Crystal; Symmetry; System; Theory; Remark; Result; experiment
InSbSeTe2; C2/m; +2% uniaxial strain along [010]; HSE06+D3(BJ); -; "energy relative to the unstrained cell 2.112 meV/atom; uniaxial stress, positive in tension 1.204 GPa"; -
monoclinic RaS2; C2/c, #15; -; HISS; -; bulk modulus 36 GPa; -
orthorhombic CoSi2; Cmce, #64; -; DFT-r2SCAN; -; formation energy -0.35 eV/atom; CoSi2 (Fm-3m): formation enthalpy = -102.9 kJ/mol
LaNaOSe; P4/nmm; -; vdW-DF-C09; -; formation energy -2.46 eV/atom; -
calcium ferrite-type SrSc2O4; -; -; DFT-r2SCAN; -; lowest optical phonon at the zone centre (negative if imaginary) 91.51 cm⁻¹; -
La2NiCu; Amm2; on the lattice of La2PdCu; DFT-r2SCAN; without LO-TO splitting; highest zone-center phonon frequency 125 cm-1; -
tetragonal LaZn2P2; I4/mmm, #139; -; DFT-HSE06; -; calculated band gap 0.00 eV; -
tetragonal Ti4TaIr3; I4/mmm, #139; -; DFT-PBEsol; without LO-TO splitting; highest zone-center phonon frequency 328 cm-1; -
Sc3N2; P-3m1; -; PET-OMat-S (machine-learned potential); -; volume 14.3 Å³/atom; -
monoclinic Cs3RbK2Au3Cl3; Cm, #8; -; DFT-PBEsol; -; "shear modulus (Hill average) 6.05 GPa; Young's modulus (Hill average) 15.74 GPa; highest zone-centre vibration of the computed cell 121.5 cm⁻¹; energy of mixing from CsRbAuCl and CsKAuCl in the R3m structure 0.699 meV/atom; Poisson's ratio (Hill average) 0.300; longitudinal speed of sound in a polycrystal 2.168 km/s"; -
hexagonal NbRuCu; P6_3/mmc, #194; -; MACE-MPA-0 (machine-learned potential); -; volume 14.5 Å³/atom; -
triclinic Na3InI2Cl4; P-1, #2; -; DFT-PBEsol; -; volume 29.1 Å³/atom; -
cubic perovskite CaFeO3; Pm-3m; -; LDA (VWN); -; "density of states within about 0.2 eV of the Fermi level 0.235 states/eV per atom; spin polarisation near the Fermi level -34.89 %; largest spin moment on one atom 2.585 μB"; CaFeO3 (Pnma): ordered moment = 3.5 μB (for Fe, the larger of two Fe moments, in a spiral model, at 15 K, by neutron diffraction, on a powder)
orthorhombic Li2BaSnTe2Se2; Fmm2, #42; -; PBEsol+SOC; -; calculated smallest direct gap 0.957 eV; -
rhombohedral ordered PbS0.6Se0.4; R-3m, #166; -4.5% uniaxial strain along [0001]; CAM-B3LYP; -; volume 28.0 Å³/atom; -
orthorhombic Al3PAsSb; C222_1, #20; -; DFT-r2SCAN; -; "lattice constant a 5.785 Å; lattice constant b 17.24 Å; lattice constant c 5.774 Å; density 3.559 g/cm³; mean distance to the nearest neighbour 2.445 Å; shortest distance from As to its first shell of neighbours 2.474 Å"; -